First-principles data

PBE gives Y2Ni3PCl (R3m) a formation energy of -0.62 eV/atom.
PBE predicts that Bi4AsO4Br (C2/m) has a shortest distance from Br to its first shell of neighbours of 3.370 Å and a longest distance from Br to its first shell of neighbours of 4.260 Å.
PBE gives In3P2As (Imm2) (remark: without LO-TO splitting) a highest zone-center phonon frequency of 309 cm-1.
PET-MAD-S 1.6 (machine-learned potential) predicts that PbSi3Ge4 (Pm) has a shear modulus (Hill average) of 35.87 GPa and a Young's modulus (Hill average) of 90.97 GPa.
HSEsol predicts that TeCrO6 (Pm) (at the lattice parameters of WCrO6) has a theoretical band gap of 1.83 eV.
PET-OMat-S+D3(BJ) (machine-learned potential) gives W4Se7Te (Cm) (+1.2% biaxial strain in the (100) plane) a volume of 21.0 Å³/atom.
LDA predicts that TiGeO4 (P63mc) (remark: doubtful: it includes the strain energy of another functional's geometry) has a formation energy of -2.47 eV/atom.
revPBE gives AlGaP2 (F-43m) (remark: doubtful: it includes the strain energy of another functional's geometry) an energy relative to the P-4m2 order of -0.654 meV/atom.
PBE gives LuScN2 (P4/mmm) a density of 8.302 g/cm³, a mean distance to the nearest neighbour of 2.312 Å, a lattice constant a of 3.275 Å, a lattice constant c of 4.623 Å and a mean distance from the Lu site to its 6 nearest neighbours of 2.314 Å.
PBEsol gives a 2D sheet of TaHfSe2S2 a density of states within about 0.2 eV of the Fermi level of 0.332 states/eV per atom.
SevenNet-0 (machine-learned potential) gives KSbO2 (R-3m) a formation energy of -1.27 eV/atom.
PET-MAD-S 1.6 (machine-learned potential) predicts that WP (tungsten monophosphide) (P-6m2) has a volume of 14.5 Å³/atom. Experimentally, WP (Pnma) has a volume of 14.39 Å³/atom (diffraction).
PBEsol+D3(BJ) gives wurtzite boron monophosphide (under biaxial strain of +2% in the (0001) plane, other dimensions fixed) a mean electronic relative permittivity of 9.289. Experiment gives unstrained BP (zincblende, F-43m) an electronic permittivity of 8.6.
PBE+D3 predicts that CuAu-ordered AlGaAs2 (biaxial ε_∥ = -3%, (110) plane) has a volume of 22.5 Å³/atom.
r2SCAN+D3(BJ) gives beta-zirconium chloronitride (biaxial ε_∥ = -3%, (0001) plane) a volume of 16.6 Å³/atom. As measured, unstrained ZrNCl (R-3m) has a volume of 17.29 Å³/atom (diffraction).
GFN1-xTB (tight binding) gives WMoS2Se2 (P3m1) (uniaxially strained by -1% along [11-20]) a theoretical smallest direct gap of 0.360 eV. Measurements on WMoS2Se2 (alloy, P63/mmc) find an optical gap of 1.74 eV (nanostructure, UV-Vis absorbance).
PBE0 predicts that Sc2GaAlO6 (Cm) (under an applied pressure of 5 GPa) has a theoretical band gap of 6.38 eV.
PBEsol predicts that PdCuSnBi (Pmm2) (remark: doubtful: it includes the strain energy of another functional's geometry) has a formation energy of -0.17 eV/atom.
PBEsol gives Sr2Cu3O4Br2 (I4/mmm) (remark: doubtful) a density of states within about 0.4 eV of the Fermi level of 0.250 states/eV per atom.
SCAN predicts that body-centered cubic iridium (remark: doubtful: the cell isn't fully relaxed) has a density of states within about 0.2 eV of the Fermi level of 2.472 states/eV per atom, a mean Fermi velocity of 2.940 10⁵ m/s, a largest spin moment on one atom of 0.000 μB and an energy relative to the fcc structure of 810.8 meV/atom.
CHGNet 0.3.0 (machine-learned potential) predicts that Nb3WO8 (Cmmm) (remark: doubtful: it relaxed to a cell whose proportions differ from the given one's by over 8%) has a bulk modulus of 178 GPa.
PBE predicts that Mg3ZnO4 (Pm-3m) (-0.5% uniaxial strain along [110]) (remark: without LO-TO splitting) has a highest zone-center phonon frequency of 510 cm-1.
MACE-MPA-0 (machine-learned potential) gives Zr3Nb3C4 (P3m1) a volume of 14.6 Å³/atom.
GW (G0W0@PBEsol) predicts that h-boron nitride (P63/mmc) (biaxial ε_∥ = +3%, (0001) plane) has a theoretical smallest direct gap of 4.804 eV. Experimentally, BN (hexagonal (h-BN), P63/mmc) has a smallest direct gap of 6.45 eV (film, doped, 300 K, photocurrent excitation spectroscopy).
LDA gives Sb4S3Te3 (P2/m) a volume of 26.8 Å³/atom.
r2SCAN gives antifluorite diiridium phosphide a bulk modulus of 303 GPa. Experimentally, it has a bulk modulus of 306 GPa (cubic anti-fluorite (CaF2-type), 300 K, synchrotron powder XRD in diamond anvil cell).
PBEsol gives a 2D sheet of AsP (isotropic in-plane strain of -1.5%) an energy relative to the unstrained cell of 4.745 meV/atom and a mean in-plane stress, positive in tension of -1.327 N/m.
SevenNet-0 (machine-learned potential) predicts that GeSnO4 (P-6m2) has a formation energy of -1.41 eV/atom.
PBEsol predicts that Pb3Ge2Te5 (R-3m) (biaxial ε_∥ = +1%, (10-10) plane) has a lattice constant a of 4.367 Å, a lattice constant c of 54.99 Å, a density of 7.639 g/cm³, a mean distance to the nearest neighbour of 3.076 Å, a shortest distance from Pb to its first shell of neighbours of 3.203 Å and a longest distance from Pb to its first shell of neighbours of 3.226 Å.
PBE predicts that K8SeS3 (Pm-3m) has a lowest optical phonon at the zone centre (negative if imaginary) of 64.64 cm⁻¹.
vdW-DF-cx gives MgSnO2 (P21/m) a volume of 16.3 Å³/atom.
WC predicts that hexagonal dinickel silicide has a density of states within about 0.2 eV of the Fermi level of 0.574 states/eV per atom.